inverse Heusler Fe2CoSi (F-43m) | SCAN+rVV10 | V/N 10.6 Å3/atom
RbTaN2 (R-3m) | GGA-PBEsol | V/N 14.2 Å3/atom
ω-Ta (P6/mmm) | revTPSS | V/N 18.1 Å3/atom; vs experiment: Ta (P-421m): volume = 18.34 Å³/atom (diffraction)
Ta2W2Mo (I4mm) | TM | V/N 16.5 Å3/atom
Ti3NbCu2 (P4/mmm) | GGA-PBEsol | V/N 14.9 Å3/atom
HfZr2S2Se4 (P3m1) | rVV10 | V/N 24.9 Å3/atom
Ga2Al2In3P7 (Imm2) | PET-OMat-S (machine-learned potential) | V/N 23.1 Å3/atom
Ta5VN6 (P-6) | r²SCAN | V/N 11.0 Å3/atom